compound & symmetry & system & method & remark & result & observed \\
\hline
BeSnPAs & Cc, no. 9 & - & OFR2 & - & calculated widest DOS gap near the Fermi level E_F 0.878 eV; calculated highest occupied to lowest unoccupied eigenvalue gap 0.878 eV & - \\
2H-GaAs & - & Li_Ga, 1 in 18 & HSE06 & - & calculated widest DOS gap near the Fermi level E_F 1.211 eV; calculated highest occupied to lowest unoccupied eigenvalue gap 0.000 eV & undoped GaAs (phase not stated): band gap = 1.42 eV (298 K, direct, high purity) \\
Cd4ZnS3Se2 & Cm, no. 8 & - & HSE06 & - & calculated widest DOS gap near the Fermi level E_F 1.827 eV; calculated highest occupied to lowest unoccupied eigenvalue gap 1.827 eV & - \\
Cd7HgS7Se & R3m & - & r2SCAN+D4 & - & calculated widest DOS gap near the Fermi level E_F 0.610 eV; calculated highest occupied to lowest unoccupied eigenvalue gap 0.610 eV & - \\
Bi3Sb3S4Te5 & P1, no. 1 & Pb_Bi (next to 3 S and 3 Te), 1 in 6 & r2SCAN+D3(BJ) & - & calculated widest DOS gap near the Fermi level E_F 0.787 eV; calculated highest occupied to lowest unoccupied eigenvalue gap 0.000 eV & - \\
ZrTeHI & - & Sb_Te in a sheet, 1 in 9 & GAM & - & calculated widest DOS gap near the Fermi level E_F 1.160 eV; calculated highest occupied to lowest unoccupied eigenvalue gap 0.000 eV & - \\
ZrSiC2 & P3m1, no. 156 & - & r2SCAN & - & calculated widest DOS gap near the Fermi level E_F 1.130 eV; calculated highest occupied to lowest unoccupied eigenvalue gap 1.130 eV & - \\
CdTiO3 & Pmc2_1, no. 26 & neutral V_O (site 3 of 4), 40-atom cell & DSH & doubtful & calculated widest DOS gap near the Fermi level E_F 2.088 eV & undoped CdTiO3 (Pnma): band gap = 2.8 eV (powder, diffuse reflectance) \\
K2Li2HfSe4 & C2/m & neutral Li vacancy, 27-atom cell & HSE06 & - & calculated widest DOS gap near the Fermi level E_F 1.744 eV; calculated highest occupied to lowest unoccupied eigenvalue gap 0.000 eV & - \\
Ba2Mg2Sb2O & P63/mmc & - & HSE06 & - & calculated widest DOS gap near the Fermi level E_F 1.405 eV; calculated highest occupied to lowest unoccupied eigenvalue gap 1.405 eV & - \\
CoSeBr & P-1, no. 2 & S_Se, 1 in 12 & r2SCAN & - & calculated widest DOS gap near the Fermi level E_F 0.971 eV; calculated highest occupied to lowest unoccupied eigenvalue gap 0.971 eV & - \\
Mg5MnS6 & C2/m & Se substituting for S (site 1 of 2), 4.17% Se & r2SCAN & - & calculated widest DOS gap near the Fermi level E_F 2.252 eV; calculated highest occupied to lowest unoccupied eigenvalue gap 2.252 eV & - \\
CuMoO4-III & - & Pd_Cu, 1 in 4 & HSE06 & not the ground state & calculated widest DOS gap near the Fermi level E_F 1.998 eV; calculated highest occupied to lowest unoccupied eigenvalue gap 1.998 eV; total spin magnetic moment of the cell 3 μ_B; maximum spin magnetic moment on a single atom 0.770 μ_B & - \\
Ba3Sc2WO9 & P-3m1, no. 164 & neutral H_i, 30-atom cell & r2SCAN+D3(BJ)-ATM & - & calculated widest DOS gap near the Fermi level E_F 2.908 eV; calculated highest occupied to lowest unoccupied eigenvalue gap 0.000 eV & - \\
SnSb2Te4 & R-3m, no. 166 & Se_Te (3-fold site), 1 in 16 & HSE12s & - & calculated widest DOS gap near the Fermi level E_F 0.542 eV; calculated highest occupied to lowest unoccupied eigenvalue gap 0.542 eV & - \\
B20 RuGe & P213 & - & LC-ωPBE & - & calculated widest DOS gap near the Fermi level E_F 4.803 eV; calculated highest occupied to lowest unoccupied eigenvalue gap 4.803 eV & band gap = 0.15 eV (B20 cubic, ceramic, electrical resistivity) \\
InAl3As3Sb & P3m1 & - & PBEsol & - & calculated widest DOS gap near the Fermi level E_F 0.363 eV; calculated highest occupied to lowest unoccupied eigenvalue gap 0.363 eV & - \\
In3Al2N3P2 & Cm & neutral In vacancy (site 3 of 3), 30-atom cell & HSE06 & - & calculated widest DOS gap near the Fermi level E_F 0.574 eV; calculated highest occupied to lowest unoccupied eigenvalue gap 0.574 eV; total spin magnetic moment of the cell 1 μ_B; maximum spin magnetic moment on a single atom 0.549 μ_B & - \\
ZnO2 & Pa-3 & Fe substituting for Zn, 25% Fe & DD-r2SCANH & - & calculated widest DOS gap near the Fermi level E_F 1.258 eV; calculated highest occupied to lowest unoccupied eigenvalue gap 1.258 eV; total spin magnetic moment of the cell 0.000 μ_B; maximum spin magnetic moment on a single atom 3.077 μ_B & ZnO2 (Pa-3): band gap = 4.6 eV (nanostructure, optical absorption) \\
Eu2H3Cl & P-3m1, no. 164 & neutral V_H (12-fold site), 24-atom cell & HSE06 & - & calculated widest DOS gap near the Fermi level E_F 0.672 eV; total spin magnetic moment of the cell 57 μ_B; maximum spin magnetic moment on a single atom 6.740 μ_B & - \\
In6P5As & C2, no. 5 & neutral V_In (site 1 of 3), 36-atom cell & HSE06 & - & calculated widest DOS gap near the Fermi level E_F 1.054 eV; calculated highest occupied to lowest unoccupied eigenvalue gap 0.000 eV & - \\
Ba2V2O7 & C2/m & Y substituting for Ba, 16.7% Y & PBEsol & - & calculated widest DOS gap near the Fermi level E_F 3.261 eV; calculated highest occupied to lowest unoccupied eigenvalue gap 0.000 eV & undoped Ba2V2O7 (P-1): band gap = 3.09 eV (powder, UV-visible absorption edge) \\
ordered Ge0.4375Si0.5625 & Cm, no. 8 & - & optB88-vdW & - & calculated widest DOS gap near the Fermi level E_F 0.678 eV; calculated highest occupied to lowest unoccupied eigenvalue gap 0.678 eV & - \\
CuInTe2 & Pmn21 & - & HSE06 & - & calculated widest DOS gap near the Fermi level E_F 0.373 eV; calculated highest occupied to lowest unoccupied eigenvalue gap 0.373 eV & CuInTe2 (chalcopyrite, I-42d): band gap = 0.95 eV (298 K) \\